[DFT-r2SCAN] monoclinic Ca₂PPd₂Pt₆ (Cm, #8), Au-on-Pt substitution (8-fold site), substituted fraction x = 1/18: a = 5.365 Å, cell parameter along the b axis = 17.40 Å, unit-cell parameter c = 4.258 Å, ⟨d⟩ from the doped site to its 8 NNs = 2.729 Å, lattice volume change on a per-atom basis = 0.449 %
[DFT-r2SCAN] orthorhombic Cu₉NiPt₂ (Cmmm, #65): a = 5.156 Å, cell parameter along the b axis = 15.47 Å, unit-cell parameter c = 3.633 Å
[DFT-r2SCAN] triclinic N₄TiZr₃ (P1̄, #2): a = 3.191 Å, cell parameter along the b axis = 5.516 Å, unit-cell parameter c = 5.528 Å
[DFT-PBEsol] orthorhombic AgN₂NaO₄ (Fdd2, #43): a = 7.693 Å, cell parameter along the b axis = 11.08 Å, unit-cell parameter c = 10.49 Å, mass per unit volume = 3.312 g/cc, mean nearest-neighbor separation = 1.516 Å, shortest interatomic distance = 1.261 Å; vs observed: a = 7.913, b = 10.857, c = 10.721 Å (diffraction, on the paper's own axes), density = 3.26 g/cm³ (II, 298 K)
[DFT-PBEsol] tetragonal AgPd₂Sn (P4/mmm, #123): a = 4.165 Å, unit-cell parameter c = 3.771 Å
[DFT-r2SCAN] Ba3Sc2ZrO9 (P-3m1), Ti substituting for Sc, 1 in 4: a = 5.874 Å, unit-cell parameter c = 7.223 Å, ⟨d⟩ from the doped site to its 6 NNs = 1.984 Å, lattice volume change on a per-atom basis = -2.150 %
[DFT-r2SCAN] tetragonal AsIn₇Sb₆ (I4̄m2, #119): a = 4.594 Å, unit-cell parameter c = 45.40 Å
[DFT-r2SCAN] orthorhombic Au₃Cu₄ (Fmmm, #69): a = 4.299 Å, cell parameter along the b axis = 4.301 Å, unit-cell parameter c = 21.41 Å, mass per unit volume = 14.18 g/cc, mean nearest-neighbor separation = 2.559 Å, average bond length from Au to its 13 closest atoms = 2.833 Å
[DFT-r2SCAN] Heusler Cu₂GaSc (Fm3̄m, #225), Hf-on-Sc substitution, substituted fraction x = 1/8: a = 6.132 Å, ⟨d⟩ from the doped site to its 8 NNs = 2.658 Å, lattice volume change on a per-atom basis = 0.034 %
[DFT-r2SCAN] monoclinic HgMgTe₂ (C2/c, #15), Al-on-Mg substitution, with 25% aluminum: a = 7.398 Å, cell parameter along the b axis = 4.613 Å, unit-cell parameter c = 14.38 Å, ⟨d⟩ from the doped site to its 4 NNs = 2.714 Å, lattice volume change on a per-atom basis = -8.125 %
[DFT-r2SCAN] Ti5CN4 (I4/mmm): a = 3.004 Å, unit-cell parameter c = 21.27 Å
[DFT-HSE06] powellite (CaMoO₄), Al-on-Mo substitution, with 12.5% aluminum: a = 5.233 Å, unit-cell parameter c = 11.49 Å, ⟨d⟩ from the doped site to its 4 NNs = 1.769 Å, lattice volume change on a per-atom basis = -0.008 %
[DFT-r2SCAN] cubic O₆RuSr₂Ti (Fm3̄m, #225), Ba-on-Sr substitution, substituted fraction x = 1/8: a = 7.852 Å, ⟨d⟩ from the doped site to its 12 NNs = 2.814 Å, lattice volume change on a per-atom basis = 0.791 %
[DFT-r2SCAN] rhombohedral Fe₈Nb₃Ta (R3m, #160), Al-on-Fe substitution (site 2 of 4), substituted fraction x = 1/32: a = 4.868 Å, unit-cell parameter c = 23.91 Å, ⟨d⟩ from the doped site to its 6 NNs = 2.474 Å, lattice volume change on a per-atom basis = 0.241 %
[DFT-r2SCAN] hexagonal PdPtSn (P6̄2m, #189), Ag-on-Pt substitution, substituted fraction x = 1/9: a = 7.377 Å, unit-cell parameter c = 3.325 Å, ⟨d⟩ from the doped site to its 12 NNs = 2.948 Å, lattice volume change on a per-atom basis = 0.155 %
[DFT-r2SCAN] Mg2AgInSe4 (I-42m), Au substituting for Mg, 6.25% Au: a = 6.093 Å, unit-cell parameter c = 11.69 Å, ⟨d⟩ from the doped site to its 4 NNs = 2.593 Å, lattice volume change on a per-atom basis = -0.094 %
[DFT-r2SCAN] tetragonal O₄VW (I4₁md, #109): a = 6.675 Å, unit-cell parameter c = 5.598 Å, mass per unit volume = 7.955 g/cc, mean nearest-neighbor separation = 1.925 Å, shortest interatomic distance = 1.880 Å
[DFT-r2SCAN] hexagonal BaPbZn (P6₃/mmc, #194), Mg-on-Zn substitution, substituted fraction x = 1/8: a = 4.831 Å, unit-cell parameter c = 9.917 Å, ⟨d⟩ from the doped site to its 3 NNs = 2.836 Å, lattice volume change on a per-atom basis = 0.951 %
[DFT-r2SCAN] tetragonal Ga₉Mg₂Zn (P4/mmm, #123), Cd-on-Ga substitution (site 3 of 4), substituted fraction x = 1/18: a = 4.160 Å, unit-cell parameter c = 12.29 Å, ⟨d⟩ from the doped site to its 12 NNs = 2.978 Å, lattice volume change on a per-atom basis = 1.282 %
[DFT-r2SCAN] tetragonal AuZr (P4/mmm, #123): a = 3.121 Å, unit-cell parameter c = 4.015 Å, mass per unit volume = 12.24 g/cc, mean nearest-neighbor separation = 2.983 Å, shortest interatomic distance = 2.983 Å
[DFT-r2SCAN] tetragonal CuO (P4₂/mmc, #131), Pd-on-Cu substitution, substituted fraction x = 1/16: a = 2.906 Å, unit-cell parameter c = 5.135 Å, ⟨d⟩ from the doped site to its 4 NNs = 2.028 Å, lattice volume change on a per-atom basis = 1.005 %
[DFT-r2SCAN] triclinic Hf₂Sc₈Zr (P1̄, #2): a = 4.563 Å, cell parameter along the b axis = 7.228 Å, unit-cell parameter c = 8.633 Å
[DFT-r2SCAN] rhombohedral BiCsNaTl (R3m, #160), Sn-on-Bi substitution, substituted fraction x = 1/8: a = 5.307 Å, unit-cell parameter c = 20.73 Å, ⟨d⟩ from the doped site to its 6 NNs = 3.182 Å, lattice volume change on a per-atom basis = -0.045 %
[DFT-r2SCAN] ScHf2Zn9 (C2/m): a = 8.968 Å, cell parameter along the b axis = 5.175 Å, unit-cell parameter c = 8.712 Å
[DFT-r2SCAN] tetragonal AlZn (P4/mmm, #123), Mg-on-Zn substitution, substituted fraction x = 1/16: a = 2.811 Å, unit-cell parameter c = 3.929 Å, ⟨d⟩ from the doped site to its 12 NNs = 2.837 Å, lattice volume change on a per-atom basis = 1.304 %
[DFT-r2SCAN] c-S₂Ti, Ge-on-Ti substitution, substituted fraction x = 1/16: a = 9.816 Å, ⟨d⟩ from the doped site to its 6 NNs = 2.406 Å, lattice volume change on a per-atom basis = 0.192 %
[DFT-r2SCAN] LaPO4 (P6222), Si substituting for P, 1 in 6: a = 7.250 Å, unit-cell parameter c = 6.493 Å, ⟨d⟩ from the doped site to its 4 NNs = 1.619 Å, lattice volume change on a per-atom basis = 0.774 %
[DFT-r2SCAN] trigonal AlGe₂InSr (P3m1, #156), Ga-on-Al substitution, substituted fraction x = 1/9: a = 4.372 Å, unit-cell parameter c = 7.558 Å, ⟨d⟩ from the doped site to its 4 NNs = 2.712 Å, lattice volume change on a per-atom basis = -0.008 %
[DFT-r2SCAN] Hg2Zn4S5Se (P3m1), In substituting for Hg (site 1 of 2), 1 in 6: a = 3.947 Å, unit-cell parameter c = 19.83 Å, ⟨d⟩ from the doped site to its 4 NNs = 2.504 Å, lattice volume change on a per-atom basis = 0.889 %
[r2SCAN+rVV10] tetragonal OSn, Pt-on-Sn substitution, substituted fraction x = 1/16: a = 3.807 Å, unit-cell parameter c = 4.783 Å, ⟨d⟩ from the doped site to its 4 NNs = 2.010 Å, lattice volume change on a per-atom basis = 1.192 %
[DFT-r2SCAN] rhombohedral F₆InNi (R3̄, #148): a = 5.076 Å, unit-cell parameter c = 13.74 Å, mass per unit volume = 4.673 g/cc, mean nearest-neighbor separation = 1.919 Å, shortest interatomic distance = 1.896 Å
[DFT-PBEsol] Ta3NiS6 (P6322), Sn substituting for Ni, 1 in 4: a = 5.712 Å, unit-cell parameter c = 12.38 Å, ⟨d⟩ from the doped site to its 6 NNs = 2.822 Å, lattice volume change on a per-atom basis = 6.265 %